Computed values

[r2SCAN, quasi-harmonic to first order] RbAl3P6O20 (C2221): αc (300 K, r²SCAN) = 5.2 ×10⁻⁶ K⁻¹
[HSE06+D3] SbBr3 (P63/mmc): net magnetization = 0.00 μ_B/atom
[r2SCAN] TiO2 (Pnma): high-frequency dielectric constant ε∞ = 6.68, min. optical phonon freq. (Γ point) = 60 1/cm, max. Gamma-point phonon frequency (incl. LO/TO splitting) = 801 1/cm, average frequency of the IR-active modes = 270 1/cm [experiment: TiO2 (rutile, P42/mnm): electronic permittivity 7 (single crystal, direction not clearly stated)]
[r2SCAN] Ca4N2S (Fd-3m): average volume per atom = 21.5 Å³ per atom
[r2SCAN+rVV10] K2Mo5ReS6 (Pm): heat of formation = -0.85 eV/atom
[LDA] Tc2AlSi2 (I4/mmm), compare: mixture: volume V calculated within the local density approximation (LDA) = 12.88 Å³ per atom, E_form calculated within the LDA = -0.636 eV/atom, maximum atomic moment m_max within the LDA = 0.00 μ_B
[r2SCAN+D4] MoO3·H2O (P21): net magnetization = 0.00 μ_B/atom
[r2SCAN] Zr2Be3Si (Pmmn): heat of formation = -0.50 eV/atom
[PBEsol, from the optical spectrum] V2CrB6 (P6/mmm), wavelength: 633, thickness: 10: Drude plasma frequency = 3.99 eV
[HSE06] CsYBr3 (P63/mmc): calculated energy band gap = 0.00 eV
[r2SCAN] SnTaO3F (Cc): calculated direct band gap = 2.67 eV
[r2SCAN+rVV10] CsMgI3 (P63/mmc): highest hole effective mass in any crystal direction = 1.55 m_e, splitting between the top two valence bands at the VBM = 0.32 eV, minimum CB to CB+1 separation ΔE_min around the CBM = 0.46 eV, minimum splitting between the top two valence bands near the VBM = 0.19 eV, energy separation between the CBM and the opposite-spin conduction band edge = 0.00 eV, absolute VBM offset between spin channels = 0.00 eV
[r2SCAN+D4] matlockite-type LaOCl: static k value = 14.8 [experiment: LaOCl (P4/nmm): static permittivity 10.8 (nanostructure, along c)]
[anisotropic Eliashberg theory in PBEsol, with spin-orbit coupling] PaAs (Fm-3m): anisotropic Eliashberg Tc with SOC = 0.0 K
[r2SCAN+rVV10] K2GaAlTe4 (P42/mcm): heat of formation = -0.90 eV/atom
[a learned potential, which relaxed it where DFT didn't] Ba2ZnSi (P63/mmc): relaxed volume (MLIP only) = 36.04 Å³ per atom, ML-potential formation energy at its own relaxed geometry = -0.332 eV/atom, energy relative to competing phases after MLIP-only relaxation = 31 meV/atom
[r2SCAN] MgBe2N2 (P-3m1): electron large-polaron effective mass = 0.843 m_e, effective mass of the large hole polaron = 1.816 m_e, Fröhlich electron–LO-phonon coupling constant α for the conduction band = 1.42, large-polaron binding energy Ep (electrons) = 150.4 meV, Fröhlich polaron coupling constant αh of valence-band holes = 1.78, large hole polaron binding energy = 189.7 meV
[r2SCAN+rVV10] TlBiCl4 (P2/c): net magnetization = 0.00 μ_B/atom
[r2SCAN] SnTe (R-3m): calculated energy band gap = 0.14 eV [experiment: SnTe (rock salt, Fm-3m): band gap 0.18 eV]
[HSE06] anatase HfO2: average volume per atom = 14.1 Å³ per atom [experiment: HfO2 (P21/c): volume 11.53 Å³/atom (diffraction)]
[HSE06] sillimanite (Al2SiO5) (Pnma): calculated direct band gap = 7.24 eV, crystal density = 3.24 g cm⁻³, energy above the lowest-energy combination of other phases = 9 meV/atom [experiment: band gap 9.1 eV (single crystal, XPS valence edge plus core-level electron energy loss onset), density 3.23 g/cm³ (sillimanite)]
[r2SCAN, for the best-conducting or the mean polarisation] MgBe13 (Fm-3c) (remark: above a zero of ε1 at 0.73 eV that is too damped to count): lowest plasmon energy ħω_p (highest-conductivity or averaged polarization) = 18.01 eV
[r2SCAN] Sr4InGe3 (Imm2): current spin polarization (I_maj − I_min)/(I_maj + I_min) = 0.0 %
[PBEsol] Na2PtH3 (P42/mmc): average volume per atom = 12.4 Å³ per atom